When perovskite BiSrO3 is calculated with r2SCAN, the volume is 15.5 Å³ per atom. Experimentally, it has a volume of 15.38 Å³/atom (diffraction).

When a disordered solid solution of Bi1.8Sb0.2Te3 (#166) is calculated with r2SCAN+rVV10, the volume is 34.8 Å³ per atom.

When Sn3Ce (#221) is calculated with r2SCAN, the volume is 26.6 Å³ per atom. As measured, it has a volume of 26.14 Å³/atom (diffraction).

When Zn2PN3 (Cmc21) is calculated with r2SCAN, the volume is 10.4 Å³ per atom.

We ran r2SCAN on a disordered solid solution of Zr0.257Po0.743O2 (#225) (remark: The cell didn't keep the structure that is given, since its atoms moved up to 0.9 Å from their sites, so its values are those of a distorted form) and found that its volume is 13.7 Å³ per atom.

When In2Ba4Te2S5 (#127) is calculated with r2SCAN+rVV10, the volume is 29.8 Å³ per atom.

We ran r2SCAN+rVV10 on a disordered solid solution of Pb0.255Ba0.745S (#225) and found that its volume is 31.1 Å³ per atom.

We ran r2SCAN on V2B3 (Cmcm) and found that its volume is 8.2 Å³ per atom. In the lab, it shows a volume of 8.41 Å³/atom (diffraction).

We ran r2SCAN+rVV10 on Ca2I3Br (#164) and found that its volume is 38.6 Å³ per atom.

We ran r2SCAN on Ga3O7P (#160) and found that its volume is 11.1 Å³ per atom. As measured, it has a volume of 10.98 Å³/atom (293 K, diffraction).

We ran r2SCAN on Au4Mn (#87) and found that its volume is 17.1 Å³ per atom.

We ran r2SCAN+U on a disordered solid solution of SrMo0.75Ge0.25O3 (#123) and found that its volume is 12.4 Å³ per atom.

When corundum (alumina) is calculated with r2SCAN, the volume is 8.5 Å³ per atom. Experimentally, Al2O3 (R-3c) has a volume of 8.50 Å³/atom (diffraction).

When HfTeSe (#12) is calculated with r2SCAN+rVV10, the volume is 28.3 Å³ per atom.

When MnCl2·H2O (#62) is calculated with r2SCAN+U+rVV10, the volume is 15.5 Å³ per atom. In the lab, it shows a volume of 16.02 Å³/atom (298 K, diffraction).

When BaTeO3 (barium tellurite) (#11) is calculated with r2SCAN, the volume is 18.8 Å³ per atom. Experiment gives BaTeO3 (P21/m) a volume of 18.76 Å³/atom (diffraction).